First-principles data

We ran DFT-HSE06 on rhombohedral RbSbTe2 [R-3m] and found that its calculated VBM–CBM gap is 1.18 eV. We ran DFT-HSE06 on monoclinic PaSeBr2 [P21/m] and found that its calculated VBM–CBM gap is 2.50 eV. We ran DFT-HSE06 on orthorhombic WSr2O5 [Pnma] and found that its calculated VBM–CBM gap is 4.36 eV. In the lab, WSr2O5 (Pna21) shows a band gap of 4.0 eV (powder, UV-vis diffuse reflectance). When monoclinic AuRbI2Br [C2/m] is calculated with DFT-HSE06, the calculated VBM–CBM gap is 0.68 eV. We ran DFT-HSE06 on trigonal NiCm6Si2S14 [P3] and found that its calculated VBM–CBM gap is 2.91 eV. We ran DFT-r2SCAN on tetragonal PtRhBa2Ge [P4/nmm] and found that its calculated VBM–CBM gap is 0.00 eV. When Li2YbTa2O7 [I4/mmm] is calculated with DFT-HSE06, the calculated VBM–CBM gap is 0.64 eV. We ran DFT-HSE06 on tetragonal VSiO9P2 [P4/ncc] and found that its calculated VBM–CBM gap is 4.30 eV.